DFT results

Calculations on Co$_2$PtNi (space group Cmmm) with EAM (force field) yield a volume of 11.8 Å³ per atom.
With PBE, we obtain for B2 RuAl (at a pressure of 12 GPa) a volume of 12.9 Å³ per atom. Experimentally, RuAl (Pm-3m) at ambient pressure has a volume of 13.39 Å³/atom (diffraction).
With PBE, we obtain for rhombohedral InGaAl2O6 (space group R3, #146) (+2.4% biaxial strain in the (0001) plane) a volume of 10.4 Å³ per atom.
Calculations on beta-SnS (space group Cmcm) with LDA yield a volume of 22.7 Å³ per atom. In experiments on SnS (Pnma), the volume is 24.31 Å³/atom (diffraction).
Calculations on skutterudite IrSb$_3$ with PBEsol yield a volume of 25.0 Å³ per atom. Measurements on IrSb3 (Im-3) find a volume of 24.73 Å³/atom (diffraction).
Calculations on Cu$_2$NiSn (space group Cmcm) ((001) biaxial strain, ε = +0.5%) with LDA yield a volume of 13.0 Å³ per atom. Experimentally, unstrained Cu2NiSn (Fm-3m) has a volume of 13.26 Å³/atom (diffraction).
With PBE, we obtain for Ba$_2$ZrTaO$_6$ (space group P4/mmm) a volume of 14.6 Å³ per atom.
With revTPSS, we obtain for V$_2$WTiO$_8$ (space group Pm) a volume of 10.6 Å³ per atom.
With PBE, we obtain for PtNiSi$_2$ (space group Pmc2$_1$) (-1% strain applied along the [010] axis) a volume of 13.7 Å³ per atom.
Calculations on CdZnO$_2$ (space group P3m1) ((0001) biaxial strain, ε = -2%) with PET-OMat-S (machine-learned potential) yield a volume of 14.3 Å³ per atom.
Calculations on Pt$_3$Ni$_3$Ge$_2$Si (space group Pm) ((001) biaxial strain, ε = -3%) with PBEsol yield a volume of 13.0 Å³ per atom.
With PBE, we obtain for NaCuSe (space group P4/nmm) ((110) biaxial strain, ε = +1.6%) a volume of 19.7 Å³ per atom. When unstrained NaCuSe (P4/nmm) is measured, the volume is 19.11 Å³/atom (diffraction).